DFT results

With hybrid DFT (HSE06), we obtain for AcOBr (P4/nmm, no. 129) a calculated least direct gap of 5.46 eV.
With r2SCAN, for the best-conducting or the mean polarisation, we obtain for HfTa15O35 (hafnium tantalum oxide) (Amm2, no. 38) (wavelength: 633, thickness: 10) an energy of the lowest plasmon for the best-conducting or the mean polarisation of 2.09 eV.
Calculations on BiBr3 (bismuth bromide) (C2/m, no. 12) with r2SCAN+rVV10, averaged at 300 K yield a mean hole mass of 2.05 mₑ.
With DFT (r2SCAN), we obtain for Sr2(CO3)F2 (Cm, no. 8) a volume of 14.5 Å³/atom.
Calculations on AgNbS2 (silver niobium sulfide) (P63/mmc, no. 194) with r2SCAN+rVV10 yield a mean electron mass of 0.43 m_e.
With hybrid DFT (HSE06), we obtain for Li2BiCuI6 (lithium bismuth copper iodide) (R3, no. 146) a calculated band gap of 3.14 eV.
Calculations on YCo2Si2 (I4/mmm) with DFT (r2SCAN) yield an energy of formation of -0.76 eV/atom.
With DFT (r2SCAN), we obtain for Rb2Sr2W3O12 (rubidium strontium tungsten oxide) (R-3m, no. 166) a volume of 14.2 Å³/atom.
Calculations on MgZn(CN2)2 (C2/m, no. 12) with hybrid DFT (HSE06) yield a calculated band gap of 4.13 eV.
With r2SCAN+rVV10, we obtain for AgPt2Se3 (silver platinum selenide) (P-3m1, no. 164) a density of 10.00 g/cm³, an energy above competing phases of -13 meV/atom and a cohesive energy of 4.28 eV/atom.
Calculations on Ba3P4 (Fdd2) with r2SCAN+rVV10 yield a net moment of 0.00 μB/atom.
Calculations on AsOBr (C2, no. 5) with an optimally tuned hybrid (PBE-based, with a spin-orbit correction) yield a calculated excess of the least direct gap over the band gap, by the optimally tuned hybrid of 0.00 eV.
Calculations on NbNi4 intermetallic (I4/m, no. 87) with DFT (PBE) yield a spin polarisation of the current, negative for the minority spin of 0.0 %.
Calculations on LaScO3 (lanthanum scandium oxide) (R3c, no. 161) with r2SCAN with independent particles and HSE06's gap, at 589 nm yield a refractive index at 589 nm of 2.10. Experiment gives LaScO3 (Pnma) a refractive index of 2.11 (film, ellipsometry at 400 nm).
Calculations on VReO6 (vanadium rhenium oxide) (C2, no. 5) with r2SCAN+rVV10 yield a net moment of 0.00 μB/atom.
With DFT (r2SCAN), we obtain for ordered Zr0.5Ti0.5Al3 (Fm-3m, no. 225) a volume of 16.3 Å³/atom.
Calculations on NaZnP (sodium zinc phosphide) (P213, no. 198) with r2SCAN+rVV10 yield a density of 3.23 g/cm³, an energy above competing phases of 84 meV/atom and a cohesive energy of 2.57 eV/atom.
With HSE06+D3, we obtain for MoSeS (R3m) a calculated least direct gap of 2.22 eV, a density of 6.49 g/cm³ and an energy above competing phases of 6 meV/atom.
Calculations on LiNbO3-type MgTiO3 (R3c, no. 161) (temperature: 300) with DFT (PBEsol) yield a share of the heat-carrying phonons' scattering that is by four-phonon collisions at 300 K by the Boltzmann equation in PBEsol of 4 % and a free path beyond which half of the heat is carried at 300 K by the Boltzmann equation in PBEsol of 28.1 nm.
Calculations on MgIr2Zn (Fm-3m) with DFT (PBEsol) yield a density of 14.13 g/cm³ and a states at Fermi level of 0.91 per eV per atom.
Calculations on TiAl2Si (titanium aluminum silicide) (I-4m2, no. 119) with DFT (PBEsol) yield a density of 3.71 g/cm³ and a states at Fermi level of 0.26 per eV per atom.
With DFT (r2SCAN), we obtain for FeRu4Os intermetallic (P-6m2, no. 187) a calculated band gap of 0.00 eV.
With hybrid DFT (HSE06), we obtain for MgIn2Te4 (magnesium indium telluride) (I-4, no. 82) a calculated least direct gap of 2.01 eV and a calculated band gap with spin-orbit coupling of 1.71 eV.
Calculations on Li2B2O5 (P21212, no. 18) (gap: G0W0) with the Bethe-Salpeter equation (on r2SCAN's bands) yield a binding energy of the lowest singlet exciton by the Bethe-Salpeter equation of 2.915 eV, a height of the first bright exciton above the lowest singlet of 1088 meV, a separation of the lowest singlet from the first that isn't dark of 0.000 meV, a total oscillator strength of the first bright exciton of 0.27 per nm³, a best-polarised oscillator strength of the first bright exciton of 0.8 per nm³ and a height of the lowest singlet exciton above the lowest triplet of 1120.1 meV.
Calculations on CsLiHgS2 (cesium lithium mercury sulfide) (I-4m2, no. 119) with r2SCAN+rVV10 yield a volume of 25.3 Å³/atom.
With DFT (r2SCAN), we obtain for BaPbO3 (barium lead oxide) (Imma, no. 74) an energy of formation of -1.92 eV/atom.
With optB86b-vdW, we obtain for Ta2TcSbS6 (Amm2) a calculated band gap of 0.00 eV.
Calculations on SrY3As3 (strontium yttrium arsenide) (P4/mmm, no. 123) with r2SCAN+rVV10 yield a calculated band gap of 0.00 eV.
Calculations on LuGaSiO5 (Pbam) with DFT (r2SCAN) yield an energy of formation of -2.96 eV/atom.
Calculations on Ta4NiB (P4/mcc) with DFT (r2SCAN) yield an energy of formation of -0.41 eV/atom.
Calculations on Cs2Nb3Sn5I (cesium niobium tin iodide) (R-3m, no. 166) with DFT (r2SCAN) yield a net moment of 0.00 μB/atom.
With hybrid DFT (HSE06), we obtain for HgMoO4 (mercury molybdenum oxide) (I41/a, no. 88) a calculated band gap of 3.04 eV.